* LaSr2Ca3 (space group P4/mmm): PET-MAD-S 1.6 (machine-learned potential) (remark: without LO-TO splitting) maximum zone-center phonon frequency (no LO-TO splitting) 147 cm^-1
* Ba1 Ca3 Pb8 (space group R32, no. 155): PET-MAD-S 1.6 (machine-learned potential) (remark: without LO-TO splitting) maximum zone-center phonon frequency (no LO-TO splitting) 162 cm^-1
* cesium hexachlorozirconate (space group P-3m1, no. 164), [1-100] axis strained uniaxially by +0.5%: DFT-r2SCAN (remark: without LO-TO splitting) maximum zone-center phonon frequency (no LO-TO splitting) 320 cm^-1
* Nb1 Pt2 (space group I4/mmm, no. 139): PET-MAD-S 1.6 (machine-learned potential) (remark: without LO-TO splitting) maximum zone-center phonon frequency (no LO-TO splitting) 177 cm^-1
* C1 Ge1 Nb1 Ti1 (space group P-3m1, no. 164): DFT-PBEsol (remark: without LO-TO splitting) maximum zone-center phonon frequency (no LO-TO splitting) 665 cm^-1
* BiSeBr (space group P21/m): rVV10 (remark: without LO-TO splitting) maximum zone-center phonon frequency (no LO-TO splitting) 171 cm^-1; vs experimental value: BiSeBr (Pnma): highest zone-centre phonon = 180 cm⁻¹ (film, Raman)
* Cl2 K1 (space group I4/mmm, no. 139), same cell size and shape as RbCl2: DFT-PBEsol (remark: without LO-TO splitting) maximum zone-center phonon frequency (no LO-TO splitting) 380 cm^-1
* Hf1 S3 Te1 Zr1 (space group Cm, no. 8): HSE06+D3(BJ) (remark: without LO-TO splitting) maximum zone-center phonon frequency (no LO-TO splitting) 323 cm^-1
* monoclinic wolframite-type copper(II) tungstate, (010) biaxial strain, ε = +3%: DFT-PBEsol (remark: not the ground state; without LO-TO splitting) maximum zone-center phonon frequency (no LO-TO splitting) 878 cm^-1; vs experimental value: unstrained CuWO4 (P-1): highest zone-centre phonon = 905.9 cm⁻¹ (single crystal, Raman scattering)
* SrMgNiGa (space group R3m): DFT-PBEsol (remark: without LO-TO splitting) maximum zone-center phonon frequency (no LO-TO splitting) 260 cm^-1
* Hg1 Mg4 Se2 Te3 (space group Imm2, no. 44), same cell size and shape as Mg4MnSe2Te3: DFT-PBEsol (remark: without LO-TO splitting) maximum zone-center phonon frequency (no LO-TO splitting) 301 cm^-1
* Ga5 In1 P5 Sb1 (space group P3m1, no. 156), (0001) biaxial strain, ε = -1.2%: DFT-r2SCAN (remark: without LO-TO splitting) maximum zone-center phonon frequency (no LO-TO splitting) 384 cm^-1
* Na2 O6 Si1 Te1 (space group R3, no. 146): DFT-PBEsol (remark: without LO-TO splitting) maximum zone-center phonon frequency (no LO-TO splitting) 716 cm^-1
* Fe3Co4Ga (space group P4/mmm): SevenNet-0 (machine-learned potential) (remark: without LO-TO splitting) maximum zone-center phonon frequency (no LO-TO splitting) 247 cm^-1
* Fr4 Na4 Se1 Te3 (space group I4mm, no. 107), +3% uniaxial deformation along [110], cell otherwise fixed: DFT-r2SCAN (remark: without LO-TO splitting) maximum zone-center phonon frequency (no LO-TO splitting) 179 cm^-1
* Se1 Zr2 (space group P63/mmc, no. 194), (11-20) biaxial strain, ε = +1%: DFT-HSE06 (remark: without LO-TO splitting) maximum zone-center phonon frequency (no LO-TO splitting) 243 cm^-1